Simulation summary

compound  symmetry  functional  result  experiment
NbGaAl  Cmcm  r²SCAN  volume-specific absorption cross-section σ<sub>abs</sub>/V of a small sphere in H₂O (400–700 nm) 12 μm²/μm³; volume-specific absorption cross-section σ<sub>abs</sub>/V of a small sphere in H₂O (700–1350 nm) 5.9 μm²/μm³  -
Fe<sub>2</sub>ZnAl  P4/mmm  r²SCAN  ΔE<sub>f</sub> -0.14 eV atom⁻¹  -
Zn<sub>3</sub>Fe<sub>9</sub>(PO<sub>4</sub>)<sub>8</sub>  P-1  r²SCAN+U shifted to the HSE06 gap  refractive index n (λ → ∞) 1.74; electronic part of the relative permittivity (ε<sub>el</sub>) 3.01; real refractive index (589 nm) 1.76; long-wavelength Δn 0.039; birefringence at 589 nm 0.040; Abbe no. 51  -
SrNiRhCu  R3m  r²SCAN  reflectance at 450 nm 51 %; reflectance at 550 nm 56 %; reflectance at 633 nm 55 %; reflectance at 650 nm 55 %  -
SrCaCo(PO4)2  P-1  r²SCAN+U  number of electrons in occupied 3d states per Co atom 7.2; barycentre of the filled part of the Co 3d band referenced to the valence band edge E<sub>v</sub> -2.41 eV; number of electrons in occupied 3p states per P atom 1.0; barycentre of the filled part of the P 3p band referenced to the valence band edge E<sub>v</sub> -5.37 eV; number of electrons in occupied 2p states per O atom 5.1; barycentre of the filled part of the O 2p band referenced to the valence band edge E<sub>v</sub> -3.11 eV  -
AgPbSbS3  P21/c  r²SCAN  cell volume per atom 24.3 Å3/atom  volume = 23.86 Å³/atom (diffraction)
YZn<sub>2</sub>  Fd-3m  r²SCAN  average Y Bader charge 1.45 e; average Zn Bader charge -0.73 e  -
HoAgSe<sub>2</sub>  P2<sub>1</sub>2<sub>1</sub>2<sub>1</sub>  r²SCAN  11 component of the elastic stiffness tensor in Voigt notation 81.8 GPa; 12 component of the elastic stiffness tensor in Voigt notation 39.0 GPa; 13 component of the elastic stiffness tensor in Voigt notation 45.1 GPa; 22 component of the elastic stiffness tensor in Voigt notation 83.5 GPa; 23 component of the elastic stiffness tensor in Voigt notation 48.6 GPa; 33 component of the elastic stiffness tensor in Voigt notation 101 GPa  -
Fe<sub>11</sub>Co<sub>5</sub>  P4/mmm  r²SCAN  magnetization 2.47 T; spin polarization P at the Fermi energy -33 %  -
SeOCl2  P21/c  r²SCAN+rVV10  cell volume per atom 23.2 Å3/atom  -
La<sub>2</sub>AsN  P2/c  r²SCAN+rVV10  theoretical E<sub>gap</sub> 0.55 eV  -
Fe5B2  Cmmm  r²SCAN  B local moment -0.05 μB  -
Sc<sub>8</sub>C<sub>3</sub>NS<sub>4</sub>  R-3m  r²SCAN  electric field gradient (EFG) V<sub>zz</sub> at carbon nuclei 0.21 ×10²¹ V/m²; asymmetry parameter η of the C EFG tensor 0.40; electric field gradient (EFG) V<sub>zz</sub> at nitrogen nuclei 0.09 ×10²¹ V/m²; asymmetry parameter η of the N EFG tensor 0.00; magnitude of C<sub>Q</sub>(N) 0.042 MHz; maximum nitrogen nuclear quadrupole resonance (NQR) frequency 0.032 MHz  -
Ag2ZnGeS4  Pmn21, orthorhombic  r²SCAN  mean Bader atomic volume of silver 21.8 Å3; mean Bader atomic volume of zinc 13.3 Å3; mean Bader atomic volume of germanium 13.0 Å3; mean Bader atomic volume of sulfur 25.4 Å3  -
AuGeTe  P2<sub>1</sub>/c  r²SCAN+rVV10  volume-specific absorption cross-section σ<sub>abs</sub>/V of a small sphere in H₂O (400–700 nm) 12 μm²/μm³; volume-specific absorption cross-section σ<sub>abs</sub>/V of a small sphere in H₂O (700–1350 nm) 4.6 μm²/μm³  -
ZrTiFe2  P4/mmm  r²SCAN  Zr local moment -0.56 μB; Ti local moment -0.99 μB; Fe local moment 2.05 μB  -
NbIr<sub>4</sub>Al<sub>5</sub>  P4/mmm  r²SCAN  11 component of the elastic stiffness tensor in Voigt notation 407 GPa; 12 component of the elastic stiffness tensor in Voigt notation 127 GPa; 13 component of the elastic stiffness tensor in Voigt notation 152 GPa; 33 component of the elastic stiffness tensor in Voigt notation 320 GPa; 44 component of the elastic stiffness tensor in Voigt notation 143 GPa; 66 component of the elastic stiffness tensor in Voigt notation 113 GPa  -
Ti<sub>4</sub>NbPt<sub>5</sub>  P4/mmm  r²SCAN  bulk elastic modulus 218 GPa  -
Sc<sub>3</sub>Ga<sub>3</sub>Al  C2/m  r²SCAN  bulk elastic modulus 87 GPa  -
Au<sub>2</sub>BiSb  Pmmn  r²SCAN+rVV10  bulk elastic modulus 96 GPa  -
KBeCrTe3  Cmcm  r²SCAN+rVV10  spin polarisation of the current 86 %  -
NbMnFeGa  F-43m  r²SCAN  ΔE<sub>f</sub> -0.14 eV atom⁻¹  -
LiCdSBr  P3m1  r²SCAN+rVV10  E(VB) − E(VB−1) 0.00 eV  -
Li<sub>2</sub>TlInF<sub>6</sub>  R-3  r²SCAN  minimum Li–F interatomic distance 1.81 Å; minimum In–F interatomic distance 2.08 Å; minimum Tl–F interatomic distance 2.78 Å  -
ScMo  Imma  r²SCAN  DOS at E<sub>F</sub> 0.98 per eV per atom  -
Ca2YScTe4  P2/m  r²SCAN+rVV10  ρλ product along the least favorable axis 33.4 ×10⁻¹⁶ Ω m²  -
Cs<sub>2</sub>K<sub>2</sub>OCl<sub>2</sub>  I4/mmm  r²SCAN+rVV10  electric field gradient (EFG) V<sub>zz</sub> at chlorine nuclei -0.89 ×10²¹ V/m²; asymmetry parameter η of the Cl EFG tensor 0.00; magnitude of C<sub>Q</sub>(Cl) 1.77 MHz; maximum chlorine nuclear quadrupole resonance (NQR) frequency 0.883 MHz  -
double perovskite Ba2ScTaO6  Fm-3m  r²SCAN  bulk elastic modulus 163 GPa  -
CaZn2Si2  I4/mmm  r²SCAN  mean Bader atomic volume of calcium 13.8 Å3; mean Bader atomic volume of zinc 15.9 Å3; mean Bader atomic volume of silicon 21.9 Å3  -
La<sub>2</sub>Pd<sub>2</sub>SiAs  P-6m2  r²SCAN  modulus of elasticity in shear 37.2 GPa; elastic modulus 99.1 GPa; Poisson's ratio ν 0.33; density 7.28 g/cc; K 95.6 GPa; A<sub>U</sub> 0.20  -
Y<sub>3</sub>Mg<sub>2</sub>Ga  P-3m1  r²SCAN  11 component of the elastic stiffness tensor in Voigt notation 111 GPa; 12 component of the elastic stiffness tensor in Voigt notation 30.7 GPa; 13 component of the elastic stiffness tensor in Voigt notation 16.2 GPa; 33 component of the elastic stiffness tensor in Voigt notation 118 GPa; 44 component of the elastic stiffness tensor in Voigt notation 28.9 GPa; 14 component of the elastic stiffness tensor in Voigt notation 16.1 GPa  -
HfRh<sub>8</sub>  I4/mmm  r²SCAN  theoretical E<sub>gap</sub> 0.00 eV  -